Simulation summary

Crystal & Space group & Case & experiment & Functional & Result \\
\hline
cubic LaAlO$_3$ & Pm-3m, cubic & - & LaAlO3 (R-3c): band gap = 5.6 eV (single crystal, optical measurement) & DFT-HSE06 & calculated bandgap energy 4.86 eV \\
Bi12PdTa2WO28 & P1 & - & - & DFT-HSE06 & atomic volume 14.9 A^3/atom \\
Sc$_6$Hf$_2$N$_7$ & P-1, triclinic & isolated O impurity & - & DFT-r2SCAN & solution energy of O on the N site -6.33 eV; solution energy of O on the N site at saturation 0.68 eV; O_N defect relaxation volume ΔV$_{rel}$ -0.6 Å^3 \\
CoRhGe2 & Pmn21 & (101) surface & - & RPBE & ΔE_H (RPBE) -0.25 eV; ΔE_S (RPBE) -0.94 eV; hydrogen adsorption energy minus sulfur adsorption energy calculated with the RPBE functional 0.69 eV \\
Y$_3$Cu$_5$ & Pnma, orthorhombic & - & - & DFT-r2SCAN & atomic volume 18.7 A^3/atom \\
AlGe$_2$As & Pmn2$_1$, orthorhombic & - & - & r²SCAN+rVV10 & crystallographic density D$_x$ 4.49 g/cm^3; E$_{coh}$ per atom 3.96 eV per atom \\
La$_3$GaN & Pm-3m, cubic & - & - & r²SCAN+rVV10 & bulk modulus 72 GPa \\
HgBe$_3$Te$_4$ & I-42m, tetragonal & - & - & r²SCAN+rVV10 & atomic volume 25.0 A^3/atom \\
PdBe$_4$Zn & F-43m, cubic & interstitial hydrogen & - & DFT-r2SCAN & change in the cell's net magnetic moment due to a single hydrogen interstitial 0.00 μ_B \\
Ba$_3$In$_2$O$_6$ & I4/mmm, tetragonal & neutral indium-site vacancy, In-rich & - & DFT-r2SCAN & formation enthalpy 6.78 eV \\
ScNb$_5$C$_6$ & C2/m, monoclinic & - & - & DFT-r2SCAN & atomic volume 11.4 A^3/atom \\
K$_4$MgO$_3$ & P2$_1$, monoclinic & - & - & r²SCAN+rVV10 & formation energy from the elements -1.65 eV per atom \\